According to DFT-PBEsol, zincblende germanium carbide has an average volume per atom of 11.9 Å^3/atom. According to rigid-ion Morse (force field), orthorhombic Ba₂ZrTiO₆ in Amm2, #38 ((001) plane strained biaxially by +3%) (remark: doubtful) has an average volume per atom of 14.4 Å^3/atom. According to rev-vdW-DF2, cubic tritin tetranitride (Sn₃N₄) in I4̄3d, #220 has an average volume per atom of 15.4 Å^3/atom. According to Stillinger-Weber (force field), wurtzite zinc monoselenide ((0001) plane strained biaxially by +1.5%) has an average volume per atom of 23.2 Å^3/atom. Measurements on unstrained ZnSe (P63mc) find a volume of 22.39 Å³/atom (diffraction). According to DFT-PBEsol, rhombohedral IrNiSi₄ in R3̄m, #166 has an average volume per atom of 14.2 Å^3/atom. At the DFT-PBEsol level, orthorhombic Ni₂GeSi in Pmm2, #25 shows an average volume per atom of 12.1 Å^3/atom. According to PET-OMat-S (machine-learned potential), trigonal NaLiMg₂Pd₂H₆ in P3̄m1, #164 has an average volume per atom of 12.1 Å^3/atom. At the DFT-PBE level, rhombohedral CdSn₃S₄ in R3̄m, #166 (uniaxial strain ε = -1.5% along [0001]) shows an average volume per atom of 23.9 Å^3/atom.